Task: estimate the r2SCAN result for CoAg [R-3m] (at 8 GPa).
Answer: mean atomic volume 14 Å³ per atom

Q: What does SevenNet-l3i5 (machine-learned potential) give for MgLaNi2Ga2 [P-3m1] (+2.4% biaxial strain in the (0001) plane)?
A: The mean atomic volume is 19 Å³ per atom.

Task: estimate the r²SCAN+D3(BJ) result for orthorhombic Al3As2GaPSb [Amm2, orthorhombic].
Answer: mean atomic volume 23 Å³ per atom

Q: What does r2SCAN give for monoclinic H2O5V2 [C2/m, monoclinic] (-2.4% biaxial strain in the (001) plane)?
A: The mean atomic volume is 9 Å³ per atom.

Task: estimate the SevenNet-l3i5 (machine-learned potential) result for rhombohedral Cl6LiNaPb2 [R3, rhombohedral].
Answer: mean atomic volume 28 Å³ per atom

Task: estimate the r2SCAN result for orthorhombic Al6CuIr2Pt3 [Cmmm, orthorhombic].
Answer: mean atomic volume 14 Å³ per atom

Q: What does r2SCAN give for tetragonal Fe6GaTl [P4/mmm, tetragonal] (+0.75% biaxial strain in the (001) plane)?
A: The mean atomic volume is 13 Å³ per atom.

Task: estimate the CHGNet 0.3.0 (machine-learned potential) result for hexagonal AlAuB4 [P6/mmm, hexagonal] (at 6 GPa).
Answer: mean atomic volume 10 Å³ per atom

Task: estimate the N12 result for tetragonal CuIn4Ni5 [P4/mmm, tetragonal].
Answer: mean atomic volume 14 Å³ per atom

Task: estimate the AM05 result for orthorhombic AuInMg2S4 [Fmm2, orthorhombic].
Answer: mean atomic volume 24 Å³ per atom

Q: What does r2SCAN give for rhombohedral CdSSbTl [R3m, rhombohedral]?
A: The mean atomic volume is 31 Å³ per atom.

Q: What does PBEsol give for tetragonal Al3Co2 [I4/mmm, tetragonal] (at 1.5 GPa)?
A: The mean atomic volume is 12 Å³ per atom.

Q: What does r2SCAN give for rhombohedral Hf3O15Pb5Ti2 [R3m, rhombohedral] (at 10 GPa)?
A: The mean atomic volume is 13 Å³ per atom.

Task: estimate the SCAN result for B2PAs [P3m1] (+1.2% biaxial strain in the (0001) plane).
Answer: mean atomic volume 13 Å³ per atom

Task: estimate the HSE06 result for cubic LiNiPdSc [F-43m, cubic].
Answer: mean atomic volume 15 Å³ per atom

Q: What does PBEsol give for Cs2BiSbO4 [C2]?
A: The mean atomic volume is 24 Å³ per atom.

Q: What does BEEF-vdW give for orthorhombic CeCu2La3O8 [Amm2, orthorhombic]?
A: The mean atomic volume is 14 Å³ per atom.

Q: What does PBEsol give for rhombohedral Hg2STe4Zn3 [R3m, rhombohedral]?
A: The mean atomic volume is 29 Å³ per atom.

Task: estimate the HSE06 result for rhombohedral Cs2CuKRb2Sb2 [R-3m, rhombohedral] (-1% biaxial strain in the (10-10) plane).
Answer: mean atomic volume 41 Å³ per atom

Task: estimate the PET-MAD-S 1.6+D3(BJ) (machine-learned potential) result for tetragonal AuIn3P2Te2 [P-4m2, tetragonal].
Answer: mean atomic volume 29 Å³ per atom

Task: estimate the HSE06 result for AgCo4Ni3 [P3m1] (remark: doubtful: the cell isn't fully relaxed).
Answer: mean atomic volume 12 Å³ per atom

Q: What does SevenNet-0 (machine-learned potential) give for Ni3Sn-type InNi3 (at 8 GPa)?
A: The mean atomic volume is 12 Å³ per atom.

Task: estimate the r2SCAN result for orthorhombic Mo2Ta3W3 [Immm, orthorhombic] (-2.4% uniaxial strain along [001]).
Answer: mean atomic volume 16 Å³ per atom

Task: estimate the PET-MAD-S 1.6+D3(BJ) (machine-learned potential) result for tetragonal In3Ru [P4_2/mnm, tetragonal] (-0.75% biaxial strain in the (110) plane).
Answer: mean atomic volume 22 Å³ per atom

Task: estimate the PET-MAD-S 1.6 (machine-learned potential) result for CsTcI6 [R-3m].
Answer: mean atomic volume 43 Å³ per atom

Task: estimate the EAM (force field) result for rhombohedral Ni5Pt3 [R-3m, rhombohedral] (at 2.5 GPa).
Answer: mean atomic volume 12 Å³ per atom

As measured, Pt2Si (I4/mmm) has a volume of 15.49 Å³/atom (diffraction).
Q: What does PBEsol give for hexagonal Pt2Si [P6_3/mmc, hexagonal]?
A: The mean atomic volume is 15 Å³ per atom.

Task: estimate the r2SCAN result for trigonal Ge3Si [P3m1, trigonal].
Answer: mean atomic volume 22 Å³ per atom

Task: estimate the PBEsol result for vacancy-ordered double perovskite Rb2SeBr6 [Fm-3m] (at 8 GPa).
Answer: mean atomic volume 25 Å³ per atom

Q: What does HISS give for trigonal Nb2Ti3V4 [P-3m1, trigonal]?
A: The mean atomic volume is 15 Å³ per atom.

Q: What does HSE06+D3(BJ) give for triclinic C8H6N2O2Se4 [P-1, triclinic] (at 1.5 GPa)?
A: The mean atomic volume is 12 Å³ per atom.

Task: estimate the PET-MAD-S 1.6 (machine-learned potential) result for tetragonal Ag2CdGeS4 [I-42m, tetragonal].
Answer: mean atomic volume 23 Å³ per atom